Calculated properties

1. Ba1 S3 (P4̄2₁m), +0.5% biaxial strain in the (001) plane: LDA average volume per atom 23 Å3/atom [experiment: unstrained Ba1 S3 (P21212): volume = 24.16 Å³/atom (diffraction)]
2. Cu3 P1 Se4 (P4̄3m), -0.5% biaxial strain in the (001) plane: PBEsol average volume per atom 20 Å3/atom [experiment: unstrained Cu3 P1 Se4 (Pmn21): volume = 20.45 Å³/atom (diffraction)]
3. C2 Ge1 Si1 (P6̄m2), at 3 GPa: PBEsol+D3 average volume per atom 13 Å3/atom
4. Cu1 Nb6 Ni2 Pt3 (C2/m), at 20 GPa: PET-OMAD-S (machine-learned potential) average volume per atom 14 Å3/atom
5. In2 Rh1 Y1 (Cmcm): PBEsol average volume per atom 21 Å3/atom
6. Mg1 O4 Se1 (I4̄): SevenNet-0 (machine-learned potential) average volume per atom 20 Å3/atom
7. Al1 Ga2 N3 (P31m): LDA average volume per atom 11 Å3/atom
8. Au2 In1 Si3 (P4̄m2): MS2 average volume per atom 19 Å3/atom
9. Ge1 N1 (Pnnm): PBEsol average volume per atom 15 Å3/atom
10. N2 Nb1 Ta1 (P31m): HISS average volume per atom 11 Å3/atom
11. CdHg2ZnTe4 (R3m): PBEsol average volume per atom 33 Å3/atom
12. Ag2 B1 In1 Se4 (I4̄): HSE06 average volume per atom 24 Å3/atom
13. Ba1 Si1 Sr1 Zn1 (R3m): PET-OMat-S (machine-learned potential) average volume per atom 35 Å3/atom
14. Ag1 Ti1 Zr2 (P4₂/mmc): PET-MAD-S 1.6 (machine-learned potential) average volume per atom 20 Å3/atom
15. thortveitite (Sc₂Si₂O₇), -3% biaxial strain in the (100) plane: r²SCAN average volume per atom 11 Å3/atom [experiment: unstrained Sc2Si2O7 (C2/m): volume = 11.47 Å³/atom (diffraction)]
16. N2 Rb1 Ta1 (R3̄m): rSCAN average volume per atom 15 Å3/atom